- Cu16 S8 Se16 Si7 Sn1 in Pm, no. 6: r2SCANh V/N 20 A^3/atom
- Ir1 O6 W1 in P2$_1$/c, no. 14: r²SCAN V/N 13 A^3/atom
- Al2 C2 Nb1 Ti3 in R$\bar{3}$m, no. 166, spin polarization neglected: r²SCAN V/N 14 A^3/atom
- B1 Ni32 in P$\bar{4}$3m, no. 215, spin polarization neglected: r²SCAN V/N 10 A^3/atom
- BaY15Pt16P16 in Fmm2: r²SCAN V/N 19 A^3/atom
- B1 Ba1 Pd4 in Pnma, no. 62: r²SCAN V/N 17 A^3/atom
- low-temperature monoclinic barium bismuthate in P2$_1$/c, no. 14: r²SCAN V/N 17 A^3/atom [measured: volume = 16.36 Å³/atom (diffraction)]
- CrAu5 in Cmmm: r²SCAN V/N 17 A^3/atom
- N4 Zr5 in P$\bar{3}$m1, no. 164: r²SCAN V/N 13 A^3/atom
- Ba1 Pt1 Sb1 in P$\bar{6}$m2, no. 187: r²SCAN V/N 30 A^3/atom
- B2 Co1 Ir5 Sc2 in P4/mbm, no. 127: r²SCAN V/N 13 A^3/atom
- γ-manganese tetraphosphide: r²SCAN V/N 14 A^3/atom [measured: MnP4 (P-1): volume = 14.61 Å³/atom (diffraction)]
- Li2 Sn1 in Cmcm, no. 63: r²SCAN V/N 19 A^3/atom
- B2 C6 Ca1 in Fmm2, no. 42: r²SCAN V/N 11 A^3/atom
- HoH2Cl in R-3m: r2SCAN+rVV10 V/N 14 A^3/atom
- S1 Sn3 Zr5 in P6$_3$/mcm, no. 193: r²SCAN V/N 21 A^3/atom
- Al6 Fe1 Ga2 in I4/mmm, no. 139: r²SCAN V/N 15 A^3/atom
- double perovskite LiLa$_2$MoO$_6$: r²SCAN V/N 13 A^3/atom [measured: volume = 12.54 Å³/atom (295 K, diffraction)]
- B1 Nb1 O4 in I4$_1$/amd, no. 141: GGA-PBEsol V/N 9 A^3/atom [measured: volume = 8.81 Å³/atom (diffraction)]
- Fe1 I8 Ni8 O48 Pb7 in P1, no. 1: r²SCAN V/N 13 A^3/atom
- As1 Te1 in Fm$\bar{3}$m, no. 225: r2SCAN+rVV10 V/N 25 A^3/atom
- F6 Hf1 In2 in P$\bar{3}$m1, no. 164: r²SCAN V/N 21 A^3/atom
- Er4 Hg1 Pd1 in F$\bar{4}$3m, no. 216: r2SCAN+rVV10 V/N 25 A^3/atom
- Ce2 Co1 Cu1 Ge4 in Amm2, no. 38: r2SCAN+rVV10 V/N 19 A^3/atom
- Lu12 Mn1 O28 Ta3 in C2, no. 5: r²SCAN V/N 13 A^3/atom
- Ag3 Pd1 in I4/mmm, no. 139: r²SCAN V/N 17 A^3/atom
- 4H-barium manganite in P6$_3$/mmc, no. 194: r²SCAN V/N 13 A^3/atom [measured: BaMnO3 (R-3m): volume = 12.93 Å³/atom (diffraction)]
- C1 Cl3 F3 Si1 in C2/m, no. 12: HSE V/N 29 A^3/atom
- LuCuO2 in R-3m: r²SCAN V/N 12 A^3/atom
- Ge1 In2 Se1 in I$\bar{4}$2d, no. 122: GGA-PBEsol V/N 29 A^3/atom
- Hf1 N1 Ti1 in P3m1, no. 156: r²SCAN V/N 14 A^3/atom
- Lu3Co2Si3 in Cmcm: r²SCAN V/N 17 A^3/atom